DFT results

Q: What does HSE06+D3 give for a sheet of CaMgSbI (two layers, turned 180°, I over Ca)?
A: The cell parameter a is 4.607 Å, the average nearest-neighbor distance is 2.988 Å, the z_max − z_min of the atomic positions is 25.48 Å and the center-to-center interlayer distance is 14.48 Å.

Task: estimate the r2SCAN result for Ag3In (I4/mmm).
Answer: cell parameter a 4.211 Å, lattice parameter c 8.289 Å, volumetric mass density 9.907 g/cm^3, average nearest-neighbor distance 2.954 Å and mean interatomic distance between indium and its 12 nearest neighbouring atoms 2.962 Å

Q: What does PBEsol give for CsErS2 (R-3m)?
A: The cell parameter a is 4.043 Å, the lattice parameter c is 23.56 Å, the volumetric mass density is 5.443 g/cm^3, the average nearest-neighbor distance is 2.904 Å and the mean interatomic distance between erbium and its 6 nearest neighbouring atoms is 2.729 Å.
As measured, CsErS2 (R-3m) has a = 4.039, c = 24.017 Å.

Q: What does r2SCAN give for Ti3Pt (Pm-3m)?
A: The cell parameter a is 4.011 Å, the volumetric mass density is 8.714 g/cm^3, the average nearest-neighbor distance is 2.836 Å and the mean interatomic distance between titanium and its 12 nearest neighbouring atoms is 2.836 Å.

Q: What does r2SCAN give for MgCu2SnS4 (P-42m)?
A: The cell parameter a is 5.516 Å, the lattice parameter c is 5.401 Å, the volumetric mass density is 4.025 g/cm^3, the average nearest-neighbor distance is 2.342 Å and the mean interatomic distance between sulfur and its 4 nearest neighbouring atoms is 2.374 Å.

Q: What does r2SCAN give for cerium disulfide (Fm-3m)?
A: The cell parameter a is 6.552 Å, the volumetric mass density is 4.824 g/cm^3, the average nearest-neighbor distance is 2.837 Å and the mean interatomic distance between cerium and its 8 nearest neighbouring atoms is 2.837 Å.
As measured, CeS2 (cubic) has a density of 5.07 g/cm³.

Task: estimate the HSE06+D3 result for a sheet of GeP (two layers, turned 180°, P over Ge).
Answer: cell parameter a 3.617 Å, average nearest-neighbor distance 2.333 Å, z_max − z_min of the atomic positions 12.38 Å and center-to-center interlayer distance 7.848 Å

Q: What does HSE06+D3 give for a sheet of GaAlSeS (two layers, turned 180°, Se over S)?
A: The cell parameter a is 3.663 Å, the average nearest-neighbor distance is 2.385 Å, the z_max − z_min of the atomic positions is 13.30 Å and the center-to-center interlayer distance is 8.613 Å.

Task: estimate the PBEsol result for YInAl2 (P4/mmm).
Answer: cell parameter a 4.367 Å, lattice parameter c 4.282 Å, volumetric mass density 5.240 g/cm^3, average nearest-neighbor distance 3.058 Å and mean interatomic distance between yttrium and its 12 nearest neighbouring atoms 3.068 Å

Task: estimate the r2SCAN result for Zr2Al3 (Fdd2).
Answer: cell parameter a 9.586 Å, lattice parameter b 13.94 Å, lattice parameter c 5.565 Å, volumetric mass density 4.705 g/cm^3, average nearest-neighbor distance 2.732 Å and mean interatomic distance between zirconium and its 13 nearest neighbouring atoms 3.104 Å
In the lab, Zr2Al3 (Fdd2) shows a = 9.601, b = 13.91, c = 5.578 Å (on the paper's own axes) and a density of 4.7 g/cm³ (X-ray density).

Q: What does HSE06+D3 give for a sheet of Sb2SSe2 (two layers, turned 180°, Se over Se)?
A: The cell parameter a is 3.953 Å, the average nearest-neighbor distance is 2.786 Å, the z_max − z_min of the atomic positions is 16.98 Å and the center-to-center interlayer distance is 10.35 Å.

Task: estimate the PBEsol result for TiW2Mn (P4/nmm).
Answer: cell parameter a 4.319 Å, lattice parameter c 6.124 Å, volumetric mass density 13.68 g/cm^3, average nearest-neighbor distance 2.618 Å and mean interatomic distance between manganese and its 8 nearest neighbouring atoms 2.604 Å